DFT results

C16H12MnN2O4 (P-1) was studied in r²SCAN+rVV10, where its V/N equals 9.3 Å³/atom. When it is measured, the volume is 9.89 Å³/atom (293 K, diffraction).